DFT results

Calculations on neutral I_Tl in a sheet of LaTlI (supercell of 24 atoms) with r2SCAN+D3(BJ)-ATM yield a computed widest gap in the density of states around E_F of 0.285 eV and a computed highest occupied to lowest unoccupied eigenvalue gap of 0.000 eV.
Calculations on neutral V_P (next to 2 Ga and 2 In) in InGa2P2Sb (space group #8) (supercell of 36 atoms) with HSE yield a computed widest gap in the density of states around E_F of 0.481 eV and a computed highest occupied to lowest unoccupied eigenvalue gap of 0.000 eV.
With r2SCANh, we obtain for Pb_In (site 2 of 2) in In3Al3B2N8 (space group #35) (substitution level 1/6) (remark: doubtful: the run may have ended in a false, metastable or unconverged electronic or spin state) a computed widest gap in the density of states around E_F of 0.704 eV, a computed highest occupied to lowest unoccupied eigenvalue gap of 0.000 eV, a net spin magnetic moment per cell of 0.000 Bohr magnetons and a maximum spin magnetic moment on a single atom of 0.000 Bohr magnetons.
With SCAN0, we obtain for Hg3Zn5S4Se4 (space group #6) a computed widest gap in the density of states around E_F of 2.162 eV and a computed highest occupied to lowest unoccupied eigenvalue gap of 2.162 eV.
In the lab, GaS (3-layer polytype, R-3m) shows a band gap of 2.55 eV (film, room-temperature photoluminescence). Calculations on I_S in GaS (gallium monosulfide) (space group #166) (substitution level 1/14) with HSE yield a computed widest gap in the density of states around E_F of 2.334 eV and a computed highest occupied to lowest unoccupied eigenvalue gap of 0.000 eV.
With SCAN0, we obtain for P substituting for S (5-fold site) in Ba6ZrS8 (space group Fm-3m) (1 in 16) a computed widest gap in the density of states around E_F of 2.178 eV, a computed highest occupied to lowest unoccupied eigenvalue gap of 0.000 eV, a net spin magnetic moment per cell of 1 Bohr magnetons and a maximum spin magnetic moment on a single atom of 0.352 Bohr magnetons.
With DD-RSH-CAM, we obtain for Pd_Mg in MgC2 (magnesium dicarbide) (space group #136) (substitution level 1/16) (remark: doubtful: the cell's symmetry or starting geometry may have kept it from a lower structure) a computed widest gap in the density of states around E_F of 4.386 eV and a computed highest occupied to lowest unoccupied eigenvalue gap of 4.386 eV.
With HSE, we obtain for Hg_Na in K2NaAlP2 (space group #72) (x_Hg = 10%) a computed widest gap in the density of states around E_F of 1.072 eV, a net spin magnetic moment per cell of 1 Bohr magnetons and a maximum spin magnetic moment on a single atom of 0.179 Bohr magnetons.
With HSE06+D3(BJ), we obtain for Br_S (site 1 of 2) in Pt2S2SeTe (space group #11) (substitution level 1/8) a computed widest gap in the density of states around E_F of 0.234 eV and a computed highest occupied to lowest unoccupied eigenvalue gap of 0.000 eV.
When undoped LiCoPO4 (Pnma) is measured, the optical gap is 4.6 eV (powder, main absorption edge in diffuse reflectance). With r2SCAN50, we obtain for neutral Li_P in LiCoPO4 (lithium cobalt(II) phosphate) (space group #15) (supercell of 42 atoms) a computed widest gap in the density of states around E_F of 6.531 eV, a computed highest occupied to lowest unoccupied eigenvalue gap of 6.531 eV, a net spin magnetic moment per cell of 22 Bohr magnetons and a maximum spin magnetic moment on a single atom of 3.289 Bohr magnetons.
Calculations on neutral V_La (next to 3 F) in La2Se2HF (space group #187) (supercell of 24 atoms) with HSE (remark: doubtful: the cells may be in different spin or electronic states, so their differences needn't come from the stated change) yield a computed widest gap in the density of states around E_F of 2.632 eV.
Calculations on NiV2F12 (space group #2) with r2SCAN+rVV10 yield a computed widest gap in the density of states around E_F of 1.435 eV and a computed highest occupied to lowest unoccupied eigenvalue gap of 1.435 eV.
With DD-RSH-CAM, we obtain for Bi_Te (next to 6 Li and 3 Na) in NaLiTe (space group #189) (x_Bi = 11.1%) (remark: doubtful: the k-mesh, or the interpolation on it, may be too coarse) a computed widest gap in the density of states around E_F of 1.825 eV.
When undoped CrSi2 (P6222) is measured, the band gap is 0.35 eV. Calculations on Cd substituting for Si in C40 CrSi2 (space group P6222) (2.08% Cd) with HSE yield a computed widest gap in the density of states around E_F of 1.109 eV and a computed highest occupied to lowest unoccupied eigenvalue gap of 0.000 eV.
Calculations on Te substituting for Ta in NiTa2O6 (space group P42/mnm) (1 in 8) with HSE (remark: doubtful: the moment doesn't fit the electron count, so bands are partly filled on this k-mesh) yield a computed widest gap in the density of states around E_F of 2.244 eV, a computed highest occupied to lowest unoccupied eigenvalue gap of 0.000 eV, a net spin magnetic moment per cell of 8 Bohr magnetons and a maximum spin magnetic moment on a single atom of 1.755 Bohr magnetons.
Measurements on K2SrTa2O7 (I4/mmm) find an optical gap of 3.8 eV (roughly, at an unstated temperature, by diffuse reflectance, on a powder). Calculations on neutral V_O (site 3 of 3) in layered perovskite K2SrTa2O7 (supercell of 24 atoms) with HSE yield a computed widest gap in the density of states around E_F of 2.723 eV, a computed highest occupied to lowest unoccupied eigenvalue gap of 0.062 eV, a net spin magnetic moment per cell of 0.000 Bohr magnetons and a maximum spin magnetic moment on a single atom of 0.001 Bohr magnetons.
Calculations on neutral Ca_Cd in Cs2CaCd2O4 (space group #12) (supercell of 27 atoms) with HSE yield a computed widest gap in the density of states around E_F of 2.833 eV and a computed highest occupied to lowest unoccupied eigenvalue gap of 2.833 eV.
Experimentally, SrCuSF (P4/nmm) has a band gap of 3.1 eV. With WC, we obtain for SrCuSF (space group #129) a computed widest gap in the density of states around E_F of 1.428 eV and a computed highest occupied to lowest unoccupied eigenvalue gap of 1.428 eV.
With r²SCAN, we obtain for S substituting for As in KZnAs (space group P-6m2) (1 in 12) a computed widest gap in the density of states around E_F of 0.752 eV and a computed highest occupied to lowest unoccupied eigenvalue gap of 0.000 eV.
Experimentally, undoped ScCuO2 (phase not stated) has an optical gap of 3.3 eV. With r²SCAN, we obtain for Pt_Cu in 2H-ScCuO2 (space group #194) (substitution level 1/8) a computed widest gap in the density of states around E_F of 1.783 eV and a computed highest occupied to lowest unoccupied eigenvalue gap of 0.038 eV.
Calculations on Zn_Al (site 1 of 2) in Ba2AlTaO6 (barium aluminum tantalate) (space group #166) (substitution level 1/4) with GGA-PBEsol yield a computed widest gap in the density of states around E_F of 3.475 eV and a computed highest occupied to lowest unoccupied eigenvalue gap of 0.000 eV.
With GAM, we obtain for neutral V_Se (next to 2 Ba, 1 Ca and 3 Sr) in BaSr2CaSe4 (space group #10) (supercell of 32 atoms) a computed widest gap in the density of states around E_F of 1.638 eV and a computed highest occupied to lowest unoccupied eigenvalue gap of 0.319 eV.
Calculations on Zn substituting for Tl (4-fold site) in Tl4ZrS4 (space group C2/m) (1 in 12) with DD-PBE0 (remark: doubtful: the moment doesn't fit the electron count, so bands are partly filled on this k-mesh) yield a computed widest gap in the density of states around E_F of 1.563 eV, a computed highest occupied to lowest unoccupied eigenvalue gap of 0.000 eV, a net spin magnetic moment per cell of 0.500 Bohr magnetons and a maximum spin magnetic moment on a single atom of 0.066 Bohr magnetons.
Calculations on a neutral Ga-on-P antisite (site 3 of 3) in In3Ga2P5 (space group C2) (30-atom cell) with HSE yield a computed widest gap in the density of states around E_F of 1.206 eV and a computed highest occupied to lowest unoccupied eigenvalue gap of 0.000 eV.